[PET-OMat-S (machine-learned potential)] InB₆N₄As₃ in Imm2, No. 44: atomic volume = 10.4 Å³/atom
[rev-vdW-DF2] TiSn₃S₄Se₄ in Pm, No. 6, uniaxial strain ∥ [010]: +3%: atomic volume = 24.3 Å³/atom
[SevenNet-l3i5 (machine-learned potential)] Ga₂PSb in P3m1, No. 156: atomic volume = 24.9 Å³/atom
[PET-OMat-S (machine-learned potential)] Hf₅CoZn₄ in P4/mmm, No. 123: atomic volume = 17.5 Å³/atom
[DFT-PBEsol] orthorhombic beryllium silicon nitride: atomic volume = 8.4 Å³/atom [observed: volume = 8.36 Å³/atom (diffraction)]
[DFT-PBEsol] Cs₂RbCd₁₂As₉ in Cmmm, No. 65: atomic volume = 26.6 Å³/atom
[DFT-r2SCAN] Sc2OsCu in P4/mmm: atomic volume = 16.8 Å³/atom
[DFT-HSE06] BaAg₂GaSe₄ in I-42m, No. 121: atomic volume = 26.2 Å³/atom
[SevenNet-l3i5 (machine-learned potential)] Ta3Nb2Rh in P4/mmm: atomic volume = 17.6 Å³/atom
[r²SCAN+D3(BJ)] Rb₂LiAsF₆ in Fm-3m, No. 225, uniaxial strain ∥ [001]: -1.2%: atomic volume = 14.4 Å³/atom
[optPBE-vdW] HfPdAg in I4mm: atomic volume = 18.0 Å³/atom
[BEEF-vdW] TiVB₂ in Pmc2₁, No. 26, P = 10 GPa: atomic volume = 9.5 Å³/atom
[DFT-r2SCAN] Al₂Ga₂N₃As in P3m1, No. 156, uniaxial strain ∥ [0001]: -3.6%: atomic volume = 13.2 Å³/atom
[DFT-PBEsol] Fe₄CoAl₅ in P4/mmm, No. 123: atomic volume = 11.5 Å³/atom
[DFT-PBEsol] Ba₃WN₃ in Cmcm, No. 63: atomic volume = 21.9 Å³/atom
[GFN1-xTB (tight binding)] Pb₄CdTe₅ in C2/m, No. 12, P = 4.5 GPa: atomic volume = 28.4 Å³/atom
[DFT-PBEsol] CuInTe2 in Pmn21, +3% biaxial strain in the (001) plane: atomic volume = 30.2 Å³/atom [observed: unstrained CuInTe2 (I-42d): volume = 29.33 Å³/atom (diffraction)]
[OFR2] MnCo2Pb in Fm-3m: atomic volume = 13.6 Å³/atom
[PET-OMat-S (machine-learned potential)] CaCePd2As2 in Pmma, -1.6% uniaxial strain along [001]: atomic volume = 21.2 Å³/atom
[rev-vdW-DF2] GeS (germanium monosulfide) in Imma, No. 74, P = 6 GPa: atomic volume = 22.3 Å³/atom [observed: GeS (Pnma) at ambient pressure: volume = 20.54 Å³/atom (diffraction)]
[DFT (LDA)] Ba₃Ga₂Ge₂ in Immm, No. 71: atomic volume = 28.8 Å³/atom
[PBE+U] Eu₂Mn₆Co₈Ga₃ in R-3m, No. 166: atomic volume = 14.5 Å³/atom
[DFT (LDA)] CuAuInSn2 in P3m1: atomic volume = 21.3 Å³/atom
[PET-OMAD-S (machine-learned potential)] Hf₂V₃Rh in R-3m, No. 166, (0001) plane strained biaxially by -0.5%: atomic volume = 15.7 Å³/atom